DFT results

1. LiAg, (110) film, about 13 Å thick, with Zr for the outermost Li: r2SCAN meta-GGA computed band gap 0.00 eV
2. orthorhombic SbNbO₄ (Pmn2₁): HSE06@PBE computed band gap 4.04 eV; vs lab value: SbNbO4 (Pna21): band gap = 3.1 eV (powder)
3. muriate of potash, (110)-oriented slab, ~8 Å thick: HSE06 hybrid DFT computed band gap 5.27 eV
4. NaCl, (001) film, about 14 Å thick, with Ag for the outermost Na: HSE06@PBE computed band gap 3.20 eV
5. orthorhombic AgBiOCl₂ (Cmcm), atomically thin sheet, number of layers: 1: HSE06@PBE computed band gap 2.58 eV
6. ZrO2 (Pca21): BLYP computed band gap 3.88 eV; vs lab value: ZrO2 (phase not stated): band gap = 5.8 eV
7. AlOCl (Pmmn): DFT-LDA computed band gap 5.72 eV
8. rhombohedral SnHfGe₂(11-20) slab (R3m), 17.4 Å thick layer: DFT (PBEsol) (remark: doubtful: the cells may differ in a second way, such as a distortion that only some of them made, so their differences needn't come from the stated change) computed band gap 0.00 eV
9. trigonal tellurium(0001) slab, 11.9 Å thick layer: HSE06 hybrid DFT computed band gap 0.44 eV; vs lab value: bulk Te (P3121): band gap = 0.33 eV (298 K)
10. orthorhombic dicalcium stannate(100) slab (Pbam), 8.6 Å thick layer: DFT-LDA computed band gap 1.75 eV; vs lab value: bulk Ca2SnO4 (Pbam): band gap = 5.05 eV
11. chalcopyrite silver indium ditelluride(110) slab, 4.5 Å thick layer: HSE06@PBE computed band gap 2.29 eV; vs lab value: bulk AgInTe2 (I-42d): band gap = 1.0 eV (bulk)
12. rhombohedral TiZrPTe₂ (R3m), atomically thin sheet, number of layers: 1: PBE+D3(BJ) computed band gap 0.00 eV
13. MoSSe (P63mc), sheet, 3 layers: optB88-vdW computed band gap 0.25 eV; vs lab value: MoSSe (P3m1): band gap = 1.96 eV (film, 1 layer, 13 K, scanning tunnelling spectroscopy)
14. monoclinic TlGa₃Ge₄Te₄ (Cm), atomically thin sheet, number of layers: 1: PBE0+D3(BJ) computed band gap 1.78 eV
15. trigonal HgZn₃S₄(11-20) slab (P3m1), 3.9 Å thick layer: HSE06@PBE computed band gap 3.61 eV
16. orthorhombic caesium triiodide(001) slab (Pnma), 5.0 Å thick layer: DFT (PBE) computed band gap 2.03 eV; vs lab value: bulk CsI3 (Pnma): band gap = 1.79 eV (single crystal)
17. monoclinic MgZn₄S₂O₃ (Cm): HSE03 computed band gap 1.92 eV
18. monoclinic W₃S₅Se (Cm): HSE06@PBE computed band gap 1.51 eV
19. tetragonal Hf₃TiCN₃ (P4mm): r2SCAN+rVV10 computed band gap 0.00 eV
20. half-Heusler LuNiSb(110) slab, 6.6 Å thick layer: HSE06 hybrid DFT (remark: doubtful: the step to a band edge, which was taken from another method's bands, may not hold here) computed band gap 0.00 eV
21. monoclinic Pb₃ZrHfSnO₉ (Pm): r2SCAN meta-GGA computed band gap 3.24 eV
22. monoclinic CdMg₃ZnTe₅ (Pm): DFT-LDA computed band gap 1.30 eV
23. monoclinic manganese(II) molybdate (P2/c): HSE06 hybrid DFT (remark: not the ground state; doubtful: so small a gap may close between the k-points) computed band gap 0.05 eV
24. PtNi2Al3 (Cmmm), (100) surface, 8.3 Å film: rev-vdW-DF2 computed band gap 0.00 eV
25. monoclinic SnGeSi₁₀ (Pm): r2SCAN meta-GGA computed band gap 0.42 eV
26. rhombohedral magnesium hafnate (R-3): DFT (PBE) computed band gap 5.08 eV
27. cubic double perovskite Ba₂CaMoO₆: PBE0@PBE computed band gap 4.63 eV
28. CoFe, (010)-oriented slab, thickness ≈ 8 Å, indexed as {110} in the underlying cubic cell, Ru substituted for the outermost Fe: DFT (PBEsol) computed band gap 0.00 eV
29. molybdenum, (110)-oriented slab, approximately 9 Å thick, with Ag on the outermost Mo sites: DFT (PBE) computed band gap 0.00 eV
30. L10 CoNi(110) slab, 5.1 Å thick layer: DFT (PBEsol) computed band gap 0.00 eV
31. LaCuO₂, (11-20)-oriented slab, approximately 8 Å thick, with Y on the outermost La sites: HSEsol computed band gap 3.78 eV
32. CdH2O2 (P-3m1), sheet, 4 layers: HSE06@PBE computed band gap 3.46 eV; vs lab value: CdH2O2 (P-3m1): band gap = 4.45 eV (nanostructure, 40 nm, optical absorption)